hexagonal vanadium diboride / DFT (PBEsol) / average DOS within approximately ±0.4 eV of the Fermi level 0.402 states/eV per atom
monoclinic Hf₅C₂N₃ (C2/m), O atom occupying a N lattice site (site 1 of 2), on 1 of 9 sublattice sites / DFT (PBE) / average DOS within approximately ±0.4 eV of the Fermi level 0.234 states/eV per atom
tetragonal Ni₄Mo (I4/m) / MACE-MPA-0 (machine-learned potential) / average volume per atom 11.8 A^3/atom; vs experiment: volume = 11.66 Å³/atom (diffraction)
InSi2TaO8 (I-4m2), neutral O interstitial, 36-atom cell / DFT (PBE) / maximum host-atom displacement 0.476 Å
wurtzite AlP (P63mc), (10-10) surface, 10.0 Å film / PBE+D3(BJ) / valence band maximum below the vacuum level 5.59 eV
hexagonal Ga₃Hf₅ (P6₃/mcm), neutral Hf vacancy defect (15-fold site), 32 atoms per supercell / DFT (PBE) / average nearest-neighbor outward relaxation at the defect site -0.011 Å / maximum host-atom displacement 0.332 Å
cubic cadmium oxide (F-43m), (110) slab, 5.5 Å slab / r2SCAN+D4 / valence band maximum below the vacuum level 5.74 eV
monoclinic ordered HfS₀.₅SeTe₀.₅ (Pm), two-dimensional (2D) nanosheet, thickness of 3 layers / r2SCAN meta-GGA (remark: doubtful) / average DOS within approximately ±0.2 eV of the Fermi level 0.051 states/eV per atom
trigonal AlCuNi (P3m1), (11-20) slab, 4.0 Å slab / DFT (PBE) / average DOS within approximately ±0.2 eV of the Fermi level 0.992 states/eV per atom
w-aluminum nitride, (11-20) slab, 6.3 Å slab / HSE03 / theoretical minimum direct band gap 3.745 eV; vs experiment: bulk AlN (2H, P63mc): band gap = 6.2 eV (direct)
monoclinic Bi₂Ba₂O₂Se₃ (C2/m) / SevenNet-l3i5 (machine-learned potential) / K0 29 GPa
GeBi2Te4 (R3m), sheet, 1 layer / DFT-LDA (remark: doubtful) / valence band maximum below the vacuum level 5.53 eV
tetragonal ordered AlAs₀.₅Sb₀.₅ (P-4m2), neutral Sb on the As site, 32-site supercell, all Δμ = 0 relative to the elemental phases / MACE-MPA-0 (machine-learned potential) / E_f 0.60 eV
orthorhombic ordered Ta₀.₄Nb₀.₆N (Amm2), (010) slab, 7.4 Å slab / DFT (PBE) / vacuum work function 4.46 eV
orthorhombic Na₂CsBO₃ (Pmmn) / PBE+D3(BJ) (remark: doubtful: it includes the strain energy of another functional's geometry) / ΔEf -2.04 eV/atom
monoclinic AgPTe₃ (C2/m) / PET-OMat-S (machine-learned potential) / maximum zone-centre vibrational frequency of the computational cell 326.2 cm^-1